Simulation summary

r²SCAN+D3(BJ) gives β-gallium monosulfide (P63/mmc, #194) (+3% uniaxial strain along [11-20], other dimensions held) (remark: without LO-TO splitting) a top zone-centre optical mode of 357 cm^-1. As measured, unstrained GaS (layered hexagonal, P63/mmc) has a highest zone-centre phonon of 359 cm⁻¹ (Raman spectroscopy).

vdW-DF-cx gives zinc monoselenide (ZnSe) (P3m1, #156) (+2% biaxial strain in the (0001) plane) a mean atomic volume of 24 Å3/atom. In the lab, unstrained ZnSe (F-43m) shows a volume of 22.76 Å³/atom (diffraction).

rev-vdW-DF2 gives HfSeH2 (R-3m, #166) (-3% biaxial strain in the (0001) plane, other dimensions held) an energy difference ΔE with respect to the unstrained lattice of 20.04 meV atom⁻¹ and a mean in-plane normal stress in the tension-positive convention of -8.916 GPa.

PET-OMat-S (machine-learned potential) predicts that SnCaPb2Te4 (P2/m, #10) (remark: without LO-TO splitting) has a top zone-centre optical mode of 157 cm^-1.

HISS predicts that chalcopyrite cadmium germanium diphosphide (-1% biaxial strain in the (110) plane) has a mean atomic volume of 22 Å3/atom. When unstrained CdGeP2 (I-42d) is measured, the volume is 22.15 Å³/atom (diffraction).

MVS gives Zr2FeAl3 (R-3m) a near-Fermi-level density of states (DOS, window half-width ≈ 0.4 eV) of 0.689 states/eV per atom, a spin polarization P close to the Fermi level of 0.25 % and a highest spin magnetic moment among all atomic sites of 2.743 Bohr magnetons.

optB88-vdW predicts that carbon dioxide (CO2) (C2, #5) (-1% biaxial strain in the (001) plane) has an energy difference ΔE with respect to the unstrained lattice of 1.605 meV atom⁻¹ and a mean in-plane normal stress in the tension-positive convention of -2.778 GPa.

PET-OMat-S (machine-learned potential) gives Ag3Ba2P (Pmm2, #25) a mean atomic volume of 29 Å3/atom.

PBEsol+D3 gives Hg3K3Rb3Te2Se (Imm2, #44) (at 4 GPa) a calculated energy gap of 1.9 eV.

r2SCAN meta-GGA predicts that K3TeO4Cl (P-43m, #215) has a formation energy per atom of -1.7 eV/atom.

MACE-MPA-0 (machine-learned potential) gives Pd4HfLu3 (Cm, #8) a highest phonon frequency at q = 0 for the cell used in the calculation of 140.7 cm^-1 and an energy of mixing ΔE_mix (reference states: LuPd and HfPd, both in space group Cmcm) of 24.97 meV atom⁻¹.

HSE06 hybrid DFT gives Co2ZrCa (P4/mmm, #123) (remark: doubtful) a mean atomic volume of 20 Å3/atom.

HSE06+D3(BJ) predicts that Pt2Sn3S8Se2 (P3m1, #156) has a calculated E_g^dir of 2.086 eV, a hole conductivity effective mass (directional harmonic mean) of 1.363 m₀, a G_H of 31.85 GPa, a modulus of elasticity (Hill average) of 78.86 GPa, an elastic stiffness constant C11 of 172.7 GPa and an elastic stiffness constant C12 of 48.46 GPa.

PBEsol+U+D4 gives CaCu2SiO4 (I-42m) (remark: doubtful: it relaxed to a cell whose proportions differ from the given one's by over 8%; without LO-TO splitting) a top zone-centre optical mode of 873 cm^-1.

r²SCAN+SOC predicts that Cu5Ta (P-62m, #189) has a formation energy per atom of 0.1 eV/atom.

TASK predicts that β-indium(II) selenide (-0.5% uniaxial strain along [11-20]) has a calculated energy gap of 1.6 eV. As measured, InSe (P63/mmc) has a band gap of 1.34 eV (as the energy of the lowest free exciton, at 17 K, by optical absorption, on a single crystal).